Simulation summary

[hybrid DFT (HSE06)] Nb3Ir (Pm-3n): density of states within about 0.2 eV of the Fermi energy = 0.270 states/eV per atom
[DFT (PBEsol)] Hf6Ga2Si (P4/mmm): cell volume per atom = 21.0 Å³ per atom
[hybrid DFT (HSE06)] KAuSe (Cmcm): cell volume per atom = 31.5 Å³ per atom [experiment: volume 29.27 Å³/atom (diffraction)]
[hybrid DFT (HSE06)] ScKSnS4 (Imma): calculated E_gap = 1.17 eV
[PBEsol+SOC] Fe2Ga2Se5 (P-3m1) (remark: not the ground state): magnetization M = 0.81 μB/atom
[DFT (r2SCAN)] columbite-type CdNb2O6 (remark: doubtful): CBM effective mass = 4.01 m_0
[DFT (PBEsol)] Ag2Cr2TiSe6 (P-31m): magnetization M = 0.54 μB/atom
[DFT (r2SCAN)] Fr2CuBr5 (P4/mmm): mass density = 4.890 g cm⁻³, average nearest-neighbour interatomic distance = 2.801 Å, a-axis length = 7.436 Å, lattice constant c = 5.582 Å, average distance from the Br site to its first coordination shell = 2.554 Å
[DFT (r2SCAN)] rock-salt GaP (Fm-3m): formation energy per atom = -0.02 eV/atom [experiment: GaP (zincblende, F-43m): formation enthalpy -100.2 kJ/mol (298 K)]
[rVV10] C10H10Cl2HgN6O2 (P-1), P = 3 GPa: frequency of the lowest Γ-point optical mode (negative values denote imaginary frequencies) = 23.21 cm⁻¹
[DFT (r2SCAN)] RhSbTe (Pmn21): formation energy per atom = -0.56 eV/atom
[hybrid DFT (HSE06)] AgGaS2 (R-3m), under +1.5% shear between [11-20] and [1-100] (remark: doubtful): CBM effective mass = 0.33 m_0
[DD-r2SCANH] Na3Mn2BiO6 (C2), +0.75% (001) biaxial strain: calculated smallest direct gap = 2.700 eV, max. atomic spin moment m_s = 3.771 μ_B
[DFT (PBEsol)] ordered Cr2FeAl0.5Ga0.5 (Pmmn), -1% (010) biaxial strain: energy relative to the unstrained structure = 3.466 meV per atom, average of the two in-plane principal stresses (tension taken as positive) = -4.944 GPa
[G0W0+BSE] HP1-SiS2, under +1.2% shear between [010] and [100]: binding energy of the lowest zero-momentum exciton = 0.687 eV, refractive index at 589 nm including excitonic effects = 2.206
[DFT (PBEsol)] Sr2AgCd (P21/m): frequency of the lowest Γ-point optical mode (negative values denote imaginary frequencies) = 47.31 cm⁻¹
[EAM (force field)] Ag7Cu (C2/m) (remark: without LO-TO splitting): highest Γ-point phonon frequency = 181 cm⁻¹
[EAM (force field)] Co3PtCu4 (P2/m), -0.8% (001) biaxial strain: cell volume per atom = 11.6 Å³ per atom
[rVV10] C9H4Cl3IO (P-1), P = 1.5 GPa (remark: doubtful): CBM effective mass = 2.22 m_0
[HSE06+D3] C12H12O4 (C2/m), at 4.5 GPa: calculated smallest direct gap = 5.742 eV
[MVS] ThPb (I41/amd): density of states within about 0.2 eV of the Fermi energy = 0.713 states/eV per atom, Fermi-surface average of v_F = 4.769 10⁵ m/s
[DFT (PBEsol)] Ca2ScPd4Ge3 (P-4m2): cell volume per atom = 18.9 Å³ per atom
[PBEsol+SOC] La3Mg4Y (P4/mmm) (remark: doubtful): density of states within about 0.2 eV of the Fermi energy = 1.018 states/eV per atom
[hybrid DFT (HSE06)] La4As2SbBi (P2/m), -1.2% uniaxial strain along [100]: calculated E_gap = 0.00 eV
[hybrid DFT (HSE06)] RuNiSi (P4/nmm), same cell size and shape as PtNiSi: density of states within about 0.2 eV of the Fermi energy = 0.147 states/eV per atom, spin polarization near the Fermi level = -41.84 %, max. atomic spin moment m_s = 1.367 μ_B
[PET-OMat-S (machine-learned potential)] 4H-Ge: compression modulus = 54 GPa [experiment: Ge (Fd-3m): bulk modulus 77.2 GPa (isothermal)]
[LAK] Cs2TiClBr5 (I4mm): calculated E_gap = 1.93 eV
[N12] TiCoIrCu (P4222) (remark: doubtful: it includes the strain energy of another functional's geometry): formation energy per atom = -0.29 eV/atom
[vdW-DF-cx] Au4Ag2Bi3 (C2/m), on the lattice of Au4Ag2In3 (remark: doubtful: it relaxed to a cell whose proportions differ from the given one's by over 8%): density of states within about 0.2 eV of the Fermi energy = 0.397 states/eV per atom
[optB88-vdW] ordered AgGaS1.5Te0.25Se0.25 (P1): harmonic mean of the directional hole effective masses = 0.353 m_0
[SCAN+rVV10] Al2SiO5 (Cmcm): cell volume per atom = 9.1 Å³ per atom [experiment: Al2SiO5 (P-1): volume 9.17 Å³/atom (diffraction)]
[HSEsol] Mn16GaGe (C2/m): cell volume per atom = 10.4 Å³ per atom